## intermetallic Pt₂CuAl in P4/mmm, #123, indium-for-platinum substitution, substituted fraction x = 1/16
DFT-r2SCAN results
density of states within about 0.4 eV of the Fermi energy: 0.232 states/eV per atom

## LiCoPO₄ in C2/c, #15, neutral lithium-on-phosphorus antisite, 42-atom host supercell
DFT-HSE06 results
theoretical maximum gap around the Fermi energy: 1.901 eV
theoretical energy gap between occupied and unoccupied states: 1.901 eV
net μ_spin per cell: 22 Bohr magnetons
maximum local spin moment: 3.041 Bohr magnetons
experimental value: undoped LiCoPO4 (Pnma): optical gap 4.6 eV (powder, main absorption edge in diffuse reflectance)

## intermetallic ScZr₃Zn₈ in P3m1, #156, tantalum-for-zirconium substitution (next to 12 Zn and 4 Zr), substituted fraction x = 1/9
DFT-HSE06 results
density of states within about 0.4 eV of the Fermi energy: 0.673 states/eV per atom

## HfPtPdCu in I-4m2
r2SCAN+SOC results
E_form: -0.79 eV atom⁻¹

## intermetallic NbCo₇ in Fm3̄m, #225, tantalum-for-niobium substitution, substituted fraction x = 1/4
GAM results
density of states within about 0.4 eV of the Fermi energy: 1.067 states/eV per atom
spin polarization near the Fermi level: -78.43 %
net μ_spin per cell: 37.61 Bohr magnetons
maximum local spin moment: 2.041 Bohr magnetons

## Hf₆Si₂P in P31m, #157, neutral silicon-on-phosphorus antisite, pure-element reservoirs, 54-atom supercell
PET-OMat-S (machine-learned potential) results
formation enthalpy: 1.09 eV

## CdPSe2S, Br substituting for Se in a sheet, 1 in 12
DFT-HSE06 results
theoretical maximum gap around the Fermi energy: 1.539 eV
theoretical energy gap between occupied and unoccupied states: 0.000 eV

## Ra2VNbO6 in I4/mmm, La substituting for Ra, 1 in 6
DFT-r2SCAN results
remark: not the ground state
substitution energy: -1.89 eV

## Zr₄Ag₄Si₅Ge₃ in I4̄2m, #121
DFT-PBEsol results
volume: 16.9 Å³/atom

## intermetallic Ca₂HfPt₄Ga₃ in P4̄m2, #115, neutral hafnium interstitial, pure-element reservoirs, 30-atom supercell
mBEEF results
remark: doubtful: it includes the strain energy of another functional's geometry
formation enthalpy: 2.82 eV

## intermetallic Ba₂RhNi₂ in R3̄m, #166, (101̄0) surface, 3.7 Å thick film
DFT-PBEsol results
avg. NN distance r_NN: 2.536 Å
shortest interatomic contact: 2.279 Å

## In2Al2BAs3P2 in Cm
DFT-HSE06 results
E_form: -0.30 eV atom⁻¹

## intermetallic Ag₃Cu in P4/nmm, #129
EAM (force field) results
C44: 52.02 GPa
polycrystalline Poisson's ratio ν (Hill average): 0.368
polycrystalline longitudinal sound velocity: 3.943 km/s
transverse elastic wave velocity in the polycrystal: 1.804 km/s
Debye temperature from elastic wave velocities: 241.5 K

## beta-FeSi₂, vanadium-for-iron substitution (site 2 of 2), substituted fraction x = 1/16
MS-PBEl results
net μ_spin per cell: 0.998 Bohr magnetons
maximum local spin moment: 0.388 Bohr magnetons

## SnGeSTe in Pm, #6, two-dimensional crystal, 1 ML
DFT (LDA) results
remark: doubtful
E_vac − E_CBM: 4.34 eV

## epsilon-Ti₂N, cerium-for-titanium substitution, dopant: Ce, 25%
HSE12s results
density of states within about 0.4 eV of the Fermi energy: 0.540 states/eV per atom